According to B1WC, orthorhombic MgS3Sn2 in No. 71 has a calculated Eg^dir of 1.252 eV. According to r2SCAN+D3(BJ), rhombohedral PSi in No. 160 (at 1 GPa) has a volume per atom of 20 A^3/atom. As measured, PSi (Cmc21) at ambient pressure has a volume of 20.64 Å³/atom (293 K, diffraction). According to DFT-PBEsol, tetragonal BeCd2STe2 in No. 119 has a CBM effective mass of 0.13 mₑ. According to r2SCAN+rVV10, InPtAl5 in P4/mmm has a density of states N(E) averaged over approximately EF ± 0.2 eV of 0.369 states/eV per atom. According to DFT-HSE06, tetragonal PdTi2V in No. 131 has a lowest ω_opt(Γ) (< 0 if imaginary) of 143.1 cm⁻¹. According to M06-SX, wurtzite GaP in P63mc has a calculated Eg^dir of 2.319 eV. When GaP (P63mc) is measured, the band gap is 2.19 eV (nanostructure, film, 10 K, photoluminescence excitation). According to DFT-r2SCAN, cubic Ag2CaSn in No. 225 has a volume per atom of 21 A^3/atom. According to DFT-r2SCAN, tetragonal MgNiY2 in No. 123 (on the lattice of Y2NiZn) has a density of states N(E) averaged over approximately EF ± 0.2 eV of 0.632 states/eV per atom, a Drude plasma energy ħω_p averaged over directions of 3.985 eV, a Drude ħω_p (ab-plane component) of 4.315 eV, a Drude plasma frequency for light polarized along c of 3.224 eV, a ρ × λ (directional average) of 15.02 10⁻¹⁶ Ω m² and a ρ0λ within the basal plane of 13.08 10⁻¹⁶ Ω m².